Computed values

formula; symmetry; case; experiment; theory; remark; result
Mg2Ni3In; P63/mmc; -; -; DFT (r2SCAN); -; mean atomic volume 14.9 Å³ per atom
Al; I4/mmm; -; Al (Fm-3m): volume = 16.60 Å³/atom (diffraction); DFT-PBEsol; -; mean atomic volume 16.2 Å³ per atom
BeCd3S2Te2; R3m; -; -; DFT-PBEsol; without LO-TO splitting; highest Γ-point phonon frequency 574 cm⁻¹
Cu2CdSiS2Se2; C2; Br substituting for S, 1 in 8; -; hybrid DFT (HSE06); -; "calculated max. energy gap near EF 1.550 eV; calculated E_LUMO − E_HOMO 0.000 eV"
YSc2In3Se6; C2/m; Cl substituting for Se (site 1 of 2), 1/18 substitution; -; rMS-RPBEl; doubtful: the cells may differ in a second way, such as a distortion that only some of them made, so their differences needn't come from the stated change; calculated max. energy gap near EF 0.816 eV
SrCaO2; P4/mmm; (110) surface, 7.4 Å film; -; PET-MAD-S 1.6 (machine-learned potential); -; γ_surf 0.63 J/m2
Ti2NbSn; Cmcm; -; -; hybrid DFT (HSE06); doubtful: it includes the strain energy of another functional's geometry; E_form -0.37 eV per atom
C11b Cr2Al; I4/mmm; -; -; hybrid DFT (HSE06); -; N(E) within ~0.4 eV of EF 0.470 states/eV per atom